DFT results

Calculations on LaNbO4 in I41/a with DFT-PBE yield a calculated E_gap of 4.15 eV. Experimentally, LaNbO4 (monoclinic fergusonite, C2/c) has a band gap of 4.35 eV (powder, UV-vis diffuse reflectance).

With PBE+D3(BJ), we obtain for a two-dimensional (2D) nanosheet of NbOI2 in C2 (2 layers) a calculated E_gap of 0.77 eV. In the lab, NbOI2 (C2) shows an optical gap of 1.74 eV (nanostructure, 100 nm, optical absorption).